Q: What does PBEsol give for WNbCo6 (P4/mmm)?
A: The mean atomic volume is 11 Å^3/atom.

Q: What does PBEsol give for diamond (carbon)?
A: The mean atomic volume is 6 Å^3/atom.
In the lab, C (Fd-3m) shows a volume of 5.67 Å³/atom (303 K, diffraction).

Task: estimate the MACE-MPA-0 (machine-learned potential) result for Mn<sub>2</sub>Fe<sub>3</sub>Ni<sub>5</sub> (P2/m) (remark: without LO-TO splitting).
Answer: highest phonon wavenumber at q = 0 (without LO–TO splitting) 259 1/cm

Q: What does PBE give for ZrWGe<sub>2</sub> (Immm)?
A: The density is 9.908 g cm⁻³, the average nearest-neighbor distance ⟨d<sub>NN</sub>⟩ is 2.647 Å, the cell length a is 3.566 Å, the cell length b is 4.951 Å, the cell length c is 7.981 Å and the average nearest-neighbor distance at the 4-coordinate W site is 2.618 Å.